Computed values

With HSE06+D3, we obtain for tetragonal Na2MnGe2Se6 (I4/mcm) (remark: D3 may have made this false) a lattice constant a of 7.558 Å and a lattice constant c of 18.812 Å. Measurements on it find a = 7.772, c = 19.077 Å (153 K, diffraction).

With vdW-DF3-opt2, we obtain for cubic Pd2HfGa (Fm-3m) a lattice constant a of 6.379 Å.

Calculations on alpha-quartz germanium oxide with RPBE yield a lattice constant a of 5.191 Å and a lattice constant c of 5.839 Å. When GeO2 (P3121) is measured, a = 4.972, c = 5.684 Å (trigonal, C8 type).

With rev-vdW-DF2, we obtain for δ-AuSn (P63/mmc) a lattice constant a of 4.375 Å and a lattice constant c of 5.645 Å. Experimentally, it has a = 4.328, c = 5.523 Å (hexagonal).

With r2SCAN+D4, we obtain for D022 VNi3 (I4/mmm) a lattice constant a of 3.481 Å and a lattice constant c of 7.112 Å. In the lab, it shows a = 3.54, c = 7.22 Å (D0_22).

Calculations on tetragonal potassium azide (I4/mcm) with revPBE+D3 yield a lattice constant a of 6.168 Å and a lattice constant c of 7.152 Å. In the lab, it shows a = 6.073, c = 7.144 Å (tetragonal, single crystal, 298 K, single-crystal X-ray diffraction).

With HSE, we obtain for Er3Al5O12 (Ia-3d) a lattice constant a of 11.931 Å. As measured, Er3Al5O12 (Ia-3d) has a = 11.98 Å (garnet).

With PBE0, we obtain for La2Zr2O7 (Fd-3m) a lattice constant a of 10.784 Å. Experimentally, it has a = 10.802 Å (cubic pyrochlore, 300 K, powder XRD).

Calculations on perovskite potassium trifluorozincate with r2SCAN+rVV10 yield a lattice constant a of 4.027 Å. In experiments on it, a = 4.055 Å (cubic perovskite, X-ray diffraction).

With r2SCAN0, we obtain for antifluorite sodium selenide a lattice constant a of 6.770 Å. As measured, it has a = 6.809 Å (antifluorite).

Calculations on pyrite-type silicon diphosphide with revTPSS yield a lattice constant a of 5.688 Å. In the lab, it shows a = 5.681 Å (diffraction).

Calculations on hexagonal Th7Rh3 (P63mc) with LAK yield a lattice constant a of 10.166 Å and a lattice constant c of 6.482 Å. Experiment gives Th7Rh3 (P63mc) a = 10.028, c = 6.293 Å (diffraction).

With revPBE, we obtain for spinel zinc chromite a lattice constant a of 8.445 Å. In the lab, it shows a = 8.327 Å (spinel, X-ray diffraction).

With GGA-PBEsol, we obtain for cubic CeRh3 (Pm-3m) a lattice constant a of 3.998 Å. As measured, it has a = 4.012 Å (Cu3Au type).

Calculations on tetragonal RuIn3 (P42/mnm) with vdW-DF2 yield a lattice constant a of 7.313 Å and a lattice constant c of 7.654 Å. In the lab, it shows a = 6.995, c = 7.236 Å (powder X-ray diffraction).

Calculations on orthorhombic HgCdSBr (Cmmm) with revTPSS yield a lattice constant a of 9.596 Å, a lattice constant b of 16.695 Å and a lattice constant c of 5.474 Å.

Calculations on B2 YIr (Pm-3m) with r2SCAN+D4 yield a lattice constant a of 3.406 Å. In experiments on it, a = 3.4 Å (diffraction).

With LDA, we obtain for rhombohedral bismuth(III) telluride (R-3m) a lattice constant a of 4.349 Å and a lattice constant c of 29.971 Å. In the lab, it shows a = 4.38, c = 30.5 Å (rhombohedral).

With GGA-PBE, we obtain for orthorhombic Ba3ThSe7 (Imm2) a lattice constant a of 5.869 Å, a lattice constant b of 12.597 Å and a lattice constant c of 9.619 Å.

Calculations on half-Heusler TiPtSn (F-43m) with revPBE yield a lattice constant a of 6.261 Å. Measurements on TiPtSn (F-43m) find a = 6.16 Å (diffraction).

With GGA-PBEsol, we obtain for CePO4 (P21/c) a lattice constant a of 6.428 Å, a lattice constant b of 7.003 Å, a lattice constant c of 8.167 Å and a cell angle β of 126.14 degrees. In experiments on it, b = 7.025 Å (powder X-ray diffraction, on the paper's own axes).

With r2SCAN+rVV10, we obtain for cubic Rb (rubidium) (Im-3m) a lattice constant a of 5.683 Å. In experiments on it, a = 5.585 Å.

With HSEsol, we obtain for monoclinic K2FeGe3Se8 (P21) a lattice constant a of 7.422 Å, a lattice constant b of 12.458 Å, a lattice constant c of 17.571 Å and a cell angle β of 97.23 degrees.

With MS2, we obtain for antifluorite diberyllium boride (Fm-3m) a lattice constant a of 4.556 Å. As measured, it has a = 4.67 Å (cubic).